formula & symmetry & theory & volume [Å³/atom] & measured \\
\hline
Ti2FeCo & P4/mmm & PET-OMat-S (machine-learned potential) & 13.0 & - \\
ZrTi3B8 & P6/mmm & r2SCAN & 9.0 & - \\
AgZn2 & P63/mmc & r2SCAN & 15.0 & - \\
rock-salt CaO & Fm-3m & PBE & 14.0 & volume = 13.91 Å³/atom (diffraction) \\
CaSb2 & Cmcm & PBEsol & 27.1 & - \\
W2MoTeO12 & P1 & PBE & 13.8 & - \\
zincblende CdS & No. 216 & PET-OMat-S (machine-learned potential) & 26.1 & volume = 24.81 Å³/atom (diffraction) \\
InI & No. 63 & r2SCAN & 37.9 & volume = 37.20 Å³/atom (diffraction) \\
Al & No. 12 & PBE & 16.5 & Al (Fm-3m): volume = 16.60 Å³/atom (diffraction) \\
CsLaSi4 & No. 20 & PET-OMat-S (machine-learned potential) & 24.7 & - \\
SnI2 & R-3m & LDA & 38.6 & - \\
Sc2Ge2S5 & No. 164 & LDA & 19.4 & - \\
CuIr & No. 123 & PET-OMat-S (machine-learned potential) & 13.4 & - \\
SnGeSi2O8 & P1 & MACE-MPA-0+D3(BJ) (machine-learned potential) & 16.4 & - \\
delafossite LaCuO2 & No. 166 & r2SCAN+D4 & 18.0 & volume = 18.10 Å³/atom (diffraction) \\
TiNiCd & No. 189 & MACE-MPA-0 (machine-learned potential) & 15.7 & - \\